tetragonal Ag3In3N2Bi2 [P4mm] by PET-OMat-S (machine-learned potential) -> formation enthalpy 0.45 eV atom⁻¹
rhombohedral Ru2PtAgAl4 [R-3m] by DFT-LDA -> calculated band gap 0.00 eV
alpha-cesium chloride by B3PW91 -> calculated band gap 7.13 eV [expt.: band gap 8.4 eV (approximate, exciton absorption not clearly separated, optical absorption)]
PrFeB4 [Pbam] by DFT (PBE) -> mean atomic volume 10.4 Å^3/atom
indium monoselenide, 2D sheet, +4.8% biaxial strain in its plane by DFT (PBE) -> E_vac − E_CBM 5.05 eV
hexagonal Ga3V3N8 [P-6], +1.6% uniaxial strain along [11-20], other dimensions held by r2SCAN meta-GGA -> calculated band gap 0.18 eV
trigonal Ba3PbMn4O12 [P-3m1] by PBEsol+U (remark: not the ground state) -> net magnetization 0.60 Bohr magnetons per atom
tetragonal Sr2HfRuO6 [I4/m] by r2SCAN meta-GGA (remark: doubtful: it includes the strain energy of another functional's geometry) -> formation enthalpy -2.84 eV atom⁻¹
rhombohedral NaLiZrMoO6 [R3] by PET-MAD-S 1.6+D3(BJ) (machine-learned potential) (remark: without LO-TO splitting) -> ω_max(Γ) 884 cm-1
rhombohedral Sb [R-3m], +1% uniaxial strain along [11-20] by DFT (PBE) -> strain energy Es 0.520 meV per atom, uniaxial stress σ (positive in tension) 0.564 GPa
trigonal CdZnSe2 [P3m1] by HSEsol -> calculated band gap 1.66 eV [expt.: CdZnSe2 (alloy, F-43m): band gap 2.1 eV (experimental value quoted from Adachi's 2009 compilation)]
Gd3AlGe [Pm-3m] by DFT (PBE) -> mean atomic volume 32.5 Å^3/atom